DFT (r2SCAN) run on Th4Mn2Ni8Be3Si3As4N4 in I4/mmm finished: volume = 14.6 A^3/atom
r2SCAN+rVV10 run on Zr10O14N2Se3 in I-4m2 finished: volume = 13.1 A^3/atom
r2SCAN+rVV10 run on La2BiS5 (lanthanum bismuth sulfide) in P-1 finished: volume = 24.9 A^3/atom
DFT (r2SCAN) run on Sc-Co-Sn compound Sc5CoSn3 in P63/mcm finished: volume = 21.5 A^3/atom
DFT (r2SCAN) run on Ba2SmMgN3 (barium samarium magnesium nitride) in C2/m finished: volume = 20.9 A^3/atom
DFT (r2SCAN) run on Mg-Mn-Co-Ni compound MgMn3CoNi3 in R-3m finished: volume = 12.4 A^3/atom
DFT (r2SCAN) run on Ca2Al5F19 in P-1 finished: volume = 11.4 A^3/atom
DFT (r2SCAN) run on ScV6O8 in I-42m finished: volume = 10.2 A^3/atom
r2SCAN+U run on Ti2NbO5 (titanium niobium oxide) in Pca21 finished: volume = 11.0 A^3/atom
r2SCAN0 run on BeF2 (beryllium fluoride) in I41/a finished: volume = 16.7 A^3/atom [measured: BeF2 (P6222): volume = 12.43 Å³/atom (diffraction)]
r2SCAN+rVV10 run on Au6AlP3 (gold aluminum phosphide) in P-1 finished: volume = 18.3 A^3/atom
r2SCAN+rVV10 run on ZnPdGa2Te5 (zinc palladium gallium telluride) in P3m1 finished: volume = 28.0 A^3/atom
r2SCAN+rVV10 run on HfCr6Te (hafnium chromium telluride) in P4/mmm finished: volume = 15.4 A^3/atom
r2SCAN+rVV10 run on Cr3HfV2Te6 (chromium hafnium vanadium telluride) in P-31m finished: volume = 23.6 A^3/atom
r2SCAN+rVV10 run on Be2Bi3 in P-3m1, no spin finished: volume = 24.8 A^3/atom
r2SCAN+rVV10 run on LaBiO2 (lanthanum bismuth oxide) in P-1 finished: volume = 20.0 A^3/atom
DFT (r2SCAN) run on PdTi2O6 in P21/c, no spin finished: volume = 10.4 A^3/atom
DFT (r2SCAN) run on CrNb9O7 (chromium niobium oxide) in P4/mmm finished: volume = 13.1 A^3/atom
DFT (r2SCAN) run on Nb7C2 (niobium carbide) in Cmc21 finished: volume = 15.6 A^3/atom
DFT (r2SCAN) run on Mg2Nb3W5 in Cmcm finished: volume = 17.8 A^3/atom
DFT (r2SCAN) run on Re-Mn compound Re6Mn23 in Fmm2 finished: volume = 13.5 A^3/atom
r2SCAN+rVV10 run on Au2IrWSe6 (gold iridium tungsten selenide) in P21/m finished: volume = 22.2 A^3/atom
DFT (r2SCAN) run on ZnScO2 (zinc scandium oxide) in Immm finished: volume = 17.0 A^3/atom
HSE06+D3 run on Bi2NiHfO6 (bismuth nickel hafnium oxide) in P21/c finished: volume = 12.5 A^3/atom
r2SCAN+rVV10 run on PtGaTaTe5 (platinum gallium tantalum telluride) in P21/m finished: volume = 27.5 A^3/atom
hybrid DFT (HSE06) run on Sr2N3H in Cc finished: volume = 14.8 A^3/atom
DFT (r2SCAN) run on Ga2O7Si2 in P-1 finished: volume = 11.0 A^3/atom
r2SCAN+rVV10 run on MgSnO (magnesium tin oxide) in P4/mmm finished: volume = 15.4 A^3/atom
r2SCAN+rVV10 run on beta-InSe finished: volume = 29.6 A^3/atom
r2SCAN+U run on Cu20Fe2O13 in R-3m finished: volume = 12.5 A^3/atom
DFT (r2SCAN) run on RbCeHgO3 (rubidium cerium mercury oxide) in Pmmn finished: volume = 19.0 A^3/atom
r2SCAN+rVV10 run on Cu2VS2 (copper vanadium sulfide) in C2/m finished: volume = 14.6 A^3/atom